{"formula": "C₁₈H₁₀F₃NO₆S₄", "sg": "P1̄, no. 2", "case": "at 2 GPa", "xc": "DFT (LDA)", "average electron effective mass [m0]": 5.54}
{"formula": "F6 N1 Nb1 O2", "sg": "C2/m, no. 12", "xc": "r2SCAN+D3(BJ)", "remark": "doubtful", "reciprocal of the direction-averaged inverse hole effective mass [m0]": 6.764}
{"formula": "Hf1 Pt2 S8 Sn1", "sg": "C2/c, no. 15", "xc": "DFT-PBEsol", "remark": "doubtful", "reciprocal of the direction-averaged inverse hole effective mass [m0]": 0.954}
{"formula": "Ga3 Ta5", "sg": "I4/mcm, no. 140", "xc": "DFT-r2SCAN", "a-axis lattice constant [Å]": 10.21, "unit-cell edge length c [Å]": 5.096, "D_calc [g/cm³]": 13.92, "avg. NN distance rNN [Å]": 2.667, "measured": "a = 10.22, c = 5.112 Å (single crystal, 293 K, single-crystal X-ray diffraction)"}
{"formula": "Nb1 Se6 W2", "sg": "Cm, no. 8", "xc": "r2SCAN+D3(BJ)", "D_calc [g/cm³]": 8.262, "avg. NN distance rNN [Å]": 2.538, "a-axis lattice constant [Å]": 12.94, "lattice parameter b [Å]": 3.359, "unit-cell edge length c [Å]": 10.08, "lattice angle β of the conventional cell [deg]": 120.9}
{"formula": "C₆H₄ClNO₂", "sg": "P1̄, no. 2", "case": "at 4.5 GPa", "xc": "HSE06+D3", "computed direct band gap [eV]": 4.328, "reciprocal of the direction-averaged inverse hole effective mass [m0]": 4.590}
{"formula": "Ag1 Cu1 Ni7 Sn3", "sg": "Imm2, no. 44", "xc": "DFT-HSE06", "cell volume per atom [A^3/atom]": 13.4}
{"formula": "ordered Sn₀.₇₅Ge₀.₂₅O₂", "sg": "Pmmm, no. 47", "case": "+1% biaxial strain in the (010) plane, other dimensions held", "xc": "DFT (LDA)", "reciprocal of the direction-averaged inverse hole effective mass [m0]": 1.669}
{"formula": "C2 Sc1", "sg": "C2/c, no. 15", "xc": "HSE12s", "cell volume per atom [A^3/atom]": 11.5}
{"formula": "Cl6 K1 Na1 Pu1", "sg": "Cm, no. 8", "xc": "MGGAC", "maximum local spin moment [μB]": 4.284}
{"formula": "Hf3Pb", "sg": "Pm-3m", "xc": "RPA@r2SCAN", "formation energy per atom [eV per atom]": -0.03}
{"formula": "Te", "sg": "R3̄, no. 148", "case": "at 1.5 GPa", "xc": "HSE06+D3", "average electron effective mass [m0]": 0.14, "measured": "Te (P3121) at ambient pressure: electron mass 0.08 m_e"}
{"formula": "Co2 Ga1 Ge1", "sg": "Fm3̄m, no. 225", "xc": "WC", "magnetic moment [μB per atom]": 0.29}
{"formula": "CCl3F3Sn", "sg": "C2/m", "xc": "HSE06+D3(BJ)", "computed E_gap [eV]": 5.23}
{"formula": "Ge4 Hf3 Pd4 Zr1", "sg": "Pm, no. 6", "case": "+1% biaxial strain in the (001) plane", "xc": "DFT-PBEsol", "E(ε) − E(0) [meV per atom]": 2.966, "average in-plane normal stress (+ tensile, − compressive) [GPa]": 2.835}
{"formula": "Zr2CrMnCo2", "sg": "Cmcm", "xc": "DFT-HSE06", "remark": "doubtful: the cell isn't fully relaxed", "computed E_gap [eV]": 0.00}
{"formula": "Au2 Ba4 Bi1 P1", "sg": "Pmmm, no. 47", "case": "+2.25% shear strain between [001] and [010]", "xc": "MACE-MPA-0 (machine-learned potential)", "E(ε) − E(0) [meV per atom]": 0.565, "shear stress τ [GPa]": 0.237}
{"formula": "O7 S1 Sn4", "sg": "R3, no. 146", "xc": "mBJ", "computed direct band gap [eV]": 1.558}
{"formula": "Mg1 O4 Sn1 Zn2", "sg": "Pmm2, no. 25", "xc": "MACE-MPA-0 (machine-learned potential)", "remark": "without LO-TO splitting", "highest-frequency Γ mode without LO–TO splitting [cm-1]": 523}
{"formula": "Ag2 Li1 P1 Se4", "sg": "I4̄, no. 82", "xc": "DFT-r2SCAN", "D_calc [g/cm³]": 4.897, "avg. NN distance rNN [Å]": 2.372, "a-axis lattice constant [Å]": 5.913, "unit-cell edge length c [Å]": 11.05, "average nearest-neighbor distance at the 4-coordinate P site [Å]": 2.226}
{"formula": "Se6 Sn1 Ti1 Zr1", "sg": "P3m1, no. 156", "xc": "rev-vdW-DF2", "density of states N(E) averaged over approximately EF ± 0.2 eV [states/eV per atom]": 0.171}
{"formula": "Mo4 Ti5", "sg": "P3̄m1, no. 164", "case": "+2.4% biaxial strain in the (10-10) plane, other dimensions held", "xc": "DFT-PBEsol", "density of states N(E) averaged over approximately EF ± 0.2 eV [states/eV per atom]": 1.254, "E(ε) − E(0) [meV per atom]": 19.59, "average in-plane normal stress (+ tensile, − compressive) [GPa]": 7.971}
{"formula": "Co12 Mo2 Ta1 W1", "sg": "P6̄m2, no. 187", "xc": "MACE-MPA-0 (machine-learned potential)", "cell volume per atom [A^3/atom]": 11.7}
{"formula": "Fe2 Mn1 Pb3", "sg": "Cmmm, no. 65", "xc": "DFT-PBEsol", "density of states N(E) averaged over approximately EF ± 0.2 eV [states/eV per atom]": 0.744, "DOS spin polarization near EF [%]": 8.28, "G_VRH [GPa]": 45.61, "aggregate Young's modulus Y (VRH) [GPa]": 115.2, "maximum local spin moment [μB]": 2.785, "VRH Poisson's ratio": 0.263}